{"compound": "CdZnTeSe", "space_group": "R3m", "system": "+1.2% shear strain between [1-100] and [0001]", "method": "HSE06@PBE", "theoretical direct gap E_g,dir [eV]": 1.538}
{"compound": "GeSi2N4", "space_group": "Pm", "system": "-1% biaxial strain in the (100) plane", "method": "HSE06@PBE", "theoretical direct gap E_g,dir [eV]": 5.454}
{"compound": "InAl2N3", "space_group": "No. 156", "method": "PBE0", "theoretical direct gap E_g,dir [eV]": 2.920}
{"compound": "h-ScN", "space_group": "No. 194", "method": "PBEsol", "theoretical direct gap E_g,dir [eV]": 1.098, "experiment": "ScN (rock-salt, Fm-3m): smallest direct gap = 2.1 eV"}
{"compound": "ordered Zr0.25Ti0.75O2", "space_group": "No. 8", "system": "biaxially strained by +2% in the (010) plane", "method": "PBEsol", "theoretical direct gap E_g,dir [eV]": 2.740}
{"compound": "LaYAl2O6", "space_group": "No. 155", "system": "biaxially strained by +1.2% in the (0001) plane", "method": "HSE06@PBE", "theoretical direct gap E_g,dir [eV]": 6.756}
{"compound": "HfGeO4", "space_group": "No. 65", "method": "r²SCAN", "theoretical direct gap E_g,dir [eV]": 2.259}
{"compound": "y-Y2Si2O7", "method": "HSE06@PBE", "theoretical direct gap E_g,dir [eV]": 7.185}
{"compound": "ZnSnGe2O7", "space_group": "C2", "method": "vdW-DF-C09", "theoretical direct gap E_g,dir [eV]": 1.857}
{"compound": "ZnS", "space_group": "P42/mnm", "method": "PBEsol", "theoretical direct gap E_g,dir [eV]": 2.237, "experiment": "ZnS (sphalerite, F-43m): band gap = 3.54 eV (298 K)"}
{"compound": "CrPS4", "space_group": "No. 12", "system": "ferromagnetic (110) sheets with alternating magnetization", "method": "rev-vdW-DF2", "theoretical direct gap E_g,dir [eV]": 1.231, "experiment": "CrPS4 (C2/m): optical gap = 1.4 eV (optical absorption edge)"}
{"compound": "GaAlN2", "space_group": "P3m1", "method": "r²SCAN", "theoretical direct gap E_g,dir [eV]": 3.066}